Crystal, Space group, System, Theory, Computed energy band gap [eV], measured
InTlF6, P3, -, DFT (LDA), 2.45, -
H2MgF4, C2/m, -, HSE06+D3(BJ), 8.85, -
BaGe3S4, Cmmm, -, HSEsol, 0.76, -
La4GePTe2, Cmmm, -, DFT-r2SCAN, 0.00, -
Al3BNP3, Cm, -, DFT (LDA), 0.16, -
In2GaB2N5, R3m, -, DFT-HSE06, 1.58, -
InAlPAs, Pmm2, "ε_[001] = +3%, uniaxial", r2SCAN+D3(BJ), 1.37, -
Co4RhNiAl6, Imm2, "ε_[001] = +0.5%, uniaxial", HSE12s, 0.00, -
TiIn, P4/mmm, -, DFT-HSE06, 0.00, -
C4SeS5, Pc, at 2 GPa, SOGGA11-X, 3.14, -
C10H7Sb3, P-1, 1.5 GPa, vdW-DF3-opt1, 0.34, -
Sr2Al3GaSe8, Pm, -, rSCAN, 3.08, -
Pt2CuAl, Pmmm, -, DFT-PBEsol, 0.00, -
CaIrO3, P6_322, +1.5% equibiaxial strain in (0001), HISS, 0.00, "unstrained CaIrO3 (post-perovskite, Cmcm): band gap = 0.34 eV (resistivity)"
NbCr4Mo2, R-3m, -, SG4, 0.00, -
BaSrHfS4, Cmcm, -, HISS, 1.91, -
CuS, P21/c, on the lattice of AuS, DFT-HSE06, 0.00, -
monoclinic benzene (C6H6), P2_1/c, "+3% biaxial strain in (001), no Poisson relaxation", rVV10, 4.14, -
Sc2O, I4_1/amd, -, DFT-PBEsol, 0.00, -
PtTiNb2S8, P3m1, 4.5 GPa, HSE06+D3(BJ), 0.00, -
VPd4Si5, P3m1, -, DFT-PBEsol, 0.00, -
BaMn2PSb, I4mm, ferromagnetic order, MVS, 0.00, -
Mg2Hg3Se5, I-4m2, -, revM06, 2.55, -
Sc4Tl4Te7Se, R3m, -, DFT-HSE06, 0.47, -
Lu2Pt5Si2, P4/mmm, -, DFT-HSE06, 0.00, -
MnBi2O6, P-31m, on the lattice of MgBi2O6, WC, 0.00, -
TaPd2Al, P6_3/mmc, -, DFT-PBEsol, 0.00, -
IrRhCoCu, P3m1, moments aligned ↑↑↓↓, DFT-PBEsol, 0.00, -
C6H5FN2, P-1, -, r2SCAN+D3(BJ), 3.80, -
Cs3TaO2S2, Imm2, -, DFT-HSE06, 4.05, -
CSe2, Pa-3, -, HSE06+D3, 3.55, -
LiHg2InSe2S2, P-4, -, HSE03, 1.34, -